NbRhPb intermetallic (F4̄3m, cubic) was studied in MS2 (remark: doubtful: it includes the strain energy of another functional's geometry), where its formation energy from the elements equals -0.2 eV per atom. Within HSE06, vanadium niobium germanide (VNbGe₄) (C2/m, monoclinic) is found to have a N(E) within ~0.2 eV of EF of 0.300 states/eV per atom. Within PBEsol, zirconium tantalum carbide (ZrTa₅C₆) (P3̄m1, trigonal) (remark: without LO-TO splitting) is found to have a highest phonon wavenumber at q = 0 (without LO–TO splitting) of 679 cm-1. Within PET-OMat-S (machine-learned potential), Lu₂O₂Te (P3̄m1, trigonal) (remark: without LO-TO splitting) is found to have a highest phonon wavenumber at q = 0 (without LO–TO splitting) of 462 cm-1. Within r²SCAN, VFe₃ intermetallic (Pm3̄m, cubic) (+1% uniaxial strain along [111]) (remark: doubtful) is found to have a magnetic moment of 1.2 μ_B/atom. Ga7As6N (I-4m2) was studied in PBEsol, where its isotropic shear modulus μ (Hill approximation) equals 45.39 GPa, its E_VRH equals 113.8 GPa, its c11 equals 148.0 GPa, its c12 equals 31.66 GPa, its c13 equals 55.20 GPa and its c33 equals 114.8 GPa. aluminum (Al) (R3̄m, rhombohedral) was studied in BEEF-vdW, where its mean atomic volume equals 24 Å^3/atom. As measured, Al (Fm-3m) has a volume of 16.41 Å³/atom (diffraction). Y₂InCu₃ intermetallic (P4mm, tetragonal) was studied in PET-OMat-S (machine-learned potential), where its c44 equals 33.32 GPa, its Voigt-Reuss-Hill Poisson ratio ν_VRH equals 0.308, its longitudinal wave velocity of the polycrystalline aggregate equals 4.029 km/s, its polycrystalline transverse sound velocity equals 2.122 km/s and its θD from the mean sound velocity equals 261.8 K. Within r²SCAN, magnesium zinc oxide (Mg₆ZnO₇) (R3̄m, rhombohedral) (at 8 GPa) is found to have an average lattice thermal conductivity at 300 K of 25.41 W/m-K, a lattice thermal conductivity perpendicular to the c axis at 300 K of 30.43 W/m-K, a lattice thermal conductivity parallel to c (300 K) of 15.39 W/m-K and a direction-averaged lattice contribution to the thermal conductivity at 300 K with every element isotopically pure of 27.72 W/m-K. zirconium gallium antimonide (Zr₆GaSb) (Pm3̄, cubic) (on the lattice of Ta6GaSb) was studied in r²SCAN, where its resistivity ρ at 300 K equals 63 μΩ-cm. Within MACE-MPA-0 (machine-learned potential), BaMn2Sb2 (I4/mmm) (+2% uniaxial strain along [100]) (remark: not the ground state) is found to have a mean atomic volume of 26 Å^3/atom. Within r²SCAN+D3(BJ), BF₂ (P2₁/c, monoclinic) (at 1 GPa) is found to have a theoretical Eg (direct) of 5.565 eV. Within PBEsol, copper arsenide (Cu₅As) (Cmmm, orthorhombic) (remark: without LO-TO splitting) is found to have a highest phonon wavenumber at q = 0 (without LO–TO splitting) of 227 cm-1. Within PBEsol+DMFT, indium iron fluoride (InFeF₆) (P1̄, triclinic) (-1% uniaxial strain along [11-20]) is found to have a largest long-lived d-shell local moment in the paramagnetic state of 4.805 μ_B and a maximum equal-time d-shell moment of 4.823 μ_B. Within LDA, Al₂CdIn₂O₈Zn (Cm, monoclinic) is found to have a theoretical band gap of 1.3 eV. Within PBEsol, PtCd3 (P4/mmm) (remark: doubtful) is found to have a Fermi velocity averaged over the Fermi surface of 8.566 10⁵ m/s. dicalcium plumbide (Ca₂Pb) (Fm3̄m, cubic) was studied in r²SCAN, where its density ρ equals 4.368 g/cm³, its average distance from each atom to its closest neighbor equals 3.286 Å, its lattice constant a equals 7.589 Å and its mean Pb-site bond distance (CN = 8) equals 3.286 Å. Within r²SCAN, lanthanum cobalt nickel phosphide (LaCoNiP₂) (I4̄m2, tetragonal) (+2% biaxial strain in the (001) plane) is found to have a magnetic moment of 0.4 μ_B/atom. Within WC, MgGeTe2 (R-3m) is found to have a formation energy from the elements of -0.4 eV per atom. In4AsPSb2 (Cm) (+3.6% shear strain between [010] and [100]) was studied in PBEsol (remark: doubtful: differences from other cells or methods may come from unequal k-meshes, smearings or other settings), where its frequency of the lowest Γ-point optical mode (negative values denote imaginary frequencies) equals 32.67 cm-1. Within r²SCAN, iron hafnium silicide (Fe₄HfSi₃) (P4/mmm, tetragonal) (-2% biaxial strain in the (001) plane) is found to have a lattice constant a of 3.910 Å, a c of 5.805 Å, a density ρ of 9.094 g/cm³, an average distance from each atom to its closest neighbor of 2.401 Å, a shortest bond length from Fe to its first coordination sphere of 2.365 Å and a maximum distance from Fe to its first-shell neighbors of 3.144 Å. CN (Pnnm, orthorhombic) was studied in RS-DDH, where its theoretical band gap equals 5.6 eV. Within r²SCAN, ScZrRuCo intermetallic (P4mm, tetragonal) (+1.2% biaxial strain in the (100) plane) (remark: without LO-TO splitting) is found to have a highest phonon wavenumber at q = 0 (without LO–TO splitting) of 298 cm-1. Within MN15-L, niobium telluride (Nb₃Te₂) (I4/mmm, tetragonal) (+2% biaxial strain in the (001) plane) is found to have a N(E) within ~0.2 eV of EF of 0.513 states/eV per atom. W₂Mo intermetallic (Cmmm, orthorhombic) was studied in EAM (force field) (remark: without LO-TO splitting), where its highest phonon wavenumber at q = 0 (without LO–TO splitting) equals 254 cm-1. SrMgAg₂Zn₂ intermetallic (P3̄m1, trigonal) was studied in r²SCAN, where its resistivity ρ at 300 K equals 10 μΩ-cm. Within r²SCAN50, AsCa₂LiO (P4/mmm, tetragonal) is found to have a theoretical band gap of 3.4 eV. Within r²SCAN, BaBiSe3 (Imma) is found to have a mean atomic volume of 32 Å^3/atom. As measured, BaBiSe3 (P212121) has a volume of 30.14 Å³/atom (diffraction). ruthenium nickel silicide (RuNiSi₂) (Cm, monoclinic) was studied in optB88-vdW, where its N(E) within ~0.2 eV of EF equals 0.312 states/eV per atom and its Fermi velocity averaged over the Fermi surface equals 3.252 10⁵ m/s. Within PBEsol, RbPtO6I (P312) (remark: doubtful) is found to have an electron band mass of 1.18 m₀. Ba₂InSn₃ intermetallic (Cm, monoclinic) was studied in r²SCAN, where its N(E) within ~0.2 eV of EF equals 0.497 states/eV per atom. Within AM05, magnesium cadmium tin telluride (MgCd₂Sn₂Te₅) (I4̄m2, tetragonal) (remark: doubtful: the gap is so narrow that the bands may be inverted) is found to have an electron band mass of 1.51 m₀.